Q: What does LDA give for Al2HfO6Pb (Imm2, orthorhombic)?
A: The volume is 10 Å³/atom.

Task: estimate the AM05 result for an atomically thin sheet of Bi2S3Sb2SeTe2 (remark: doubtful).
Answer: ionization potential 5.0 eV

Q: What does r²SCAN give for CoPd (C2/m)?
A: The density of states within about 0.2 eV of the Fermi level is 0.859 states/eV per atom, the mean Fermi velocity is 3.401 10⁵ m/s, the spin polarisation near the Fermi level is -71.95 % and the largest spin moment on one atom is 2.189 μB.
As measured, Co0.5Pd0.5 (alloy, Fm-3m) has an ordered moment of 1.97 μB (for Co, magnetic diffuse neutron scattering).

Q: What does GGA-PBEsol give for PbSSeZn (R3m, rhombohedral) (using the PbCdSSe cell parameters)?
A: The computed smallest direct gap is 1.459 eV.

Q: What does PET-OMat-S+D3(BJ) (machine-learned potential) give for BaN2Na4 (I4_1/amd, tetragonal) (at 2 GPa)?
A: The volume is 20 Å³/atom.

Task: estimate the EAM (force field) result for MoSi2-type AlAu2 (I4/mmm, tetragonal) (uniaxial [001] strain of -2%).
Answer: lowest optical phonon at the zone centre (negative if imaginary) 94.75 cm⁻¹

Task: estimate the GW (G₀W₀@PBE) result for BiNi2SbY2 (R3m, rhombohedral).
Answer: computed smallest direct gap 1.146 eV

Q: What does GGA-PBE give for a sheet of Mo2SeS3?
A: The computed smallest direct gap is 1.595 eV.

Task: estimate the GGA-PBEsol result for GeHfRh (P-62m, hexagonal) (+1% biaxial strain parallel to (0001)) (remark: doubtful).
Answer: energy relative to the unstrained cell 1.838 meV/atom

Q: What does GGA-PBE give for monoclinic HNaO (P2_1/m, monoclinic) (+2.25% biaxial strain parallel to (010), zero out-of-plane strain) (remark: doubtful)?
A: The hole mass (harmonic mean over directions) is 1.370 m_e.

Task: estimate the GGA-PBE result for O6PbSn2Sr (P4/mmm, tetragonal) (remark: doubtful).
Answer: hole mass (harmonic mean over directions) 1.383 m_e

Task: estimate the EAM (force field) result for Co9PdPt2 (P4/mmm, tetragonal).
Answer: lowest optical phonon at the zone centre (negative if imaginary) 74.00 cm⁻¹

Q: What does r²SCAN give for BLaZn3 (Pm-3m, cubic) (at 4 GPa)?
A: The volume is 17 Å³/atom.

Task: estimate the rSCAN result for AlAs2Sc (R3m, rhombohedral) (remark: doubtful: it includes the strain energy of another functional's geometry).
Answer: formation energy -0.8 eV/atom

Q: What does LDA give for HfLaO6Sr2 (Fm-3m, cubic)?
A: The volume is 16 Å³/atom.

Q: What does GGA-PBE give for CuTa (Pm-3m, cubic) (initially P4/mmm)?
A: The bulk modulus is 187 GPa.